When CuFeO(SO4) [C2/c] is calculated with r²SCAN+U, the formation energy from the elements is -1.37 eV atom⁻¹.
When Li2ScGe [Fm-3m] is calculated with PBE, the formation energy from the elements is -0.32 eV atom⁻¹.
When hexagonal MnTe is calculated with HSE06, the formation energy from the elements is -0.71 eV atom⁻¹. Experiment gives it a formation enthalpy of -109 kJ/mol (at 298 K, from electromotive forces at 300–450 K).
When TlAuF2 [I4/mcm] is calculated with HSE06, the formation energy from the elements is -1.16 eV atom⁻¹.
We ran r²SCAN on BaPb2F6 [I4/mmm] and found that its formation energy from the elements is -3.09 eV atom⁻¹.
When Sb2O3 [Cmc21] (no spin) is calculated with r²SCAN+rVV10, the formation energy from the elements is -1.43 eV atom⁻¹. As measured, Sb4O6 (senarmontite, Fd-3m) has a formation enthalpy of -1400 kJ/mol (298 K).
We ran r²SCAN on Hf3CoNi2Ga3 [P-62m] and found that its formation energy from the elements is -0.61 eV atom⁻¹.
We ran r²SCANh on SrAcCuH6 [P3m1] and found that its formation energy from the elements is -0.46 eV atom⁻¹.
When KCdSb [P4/nmm] is calculated with HSEsol, the formation energy from the elements is -0.47 eV atom⁻¹.
When CaZn2 [Imma] is calculated with r²SCAN, the formation energy from the elements is -0.32 eV atom⁻¹. Experiment gives CaZn2 (Imma) a formation enthalpy of -22.5 kcal/mol (298 K).
We ran r²SCAN on Ga3P4H3 [R3m] and found that its formation energy from the elements is -0.26 eV atom⁻¹.
We ran r²SCAN+rVV10 on TlRhSn2S6 [C2/m] and found that its formation energy from the elements is -0.60 eV atom⁻¹.
When EuI2 [P21/c] is calculated with PBE, the formation energy from the elements is -1.62 eV atom⁻¹. When it is measured, the formation enthalpy is -574.6 kJ/mol (298 K, Knudsen effusion).
When KLaPtO3 [Pmmn] is calculated with r²SCAN, the formation energy from the elements is -2.00 eV atom⁻¹.
When ScPt2Ge [Cmcm] is calculated with r²SCAN, the formation energy from the elements is -1.04 eV atom⁻¹.
When Li5Te2Cl [P3m1] is calculated with HSEsol, the formation energy from the elements is -1.33 eV atom⁻¹.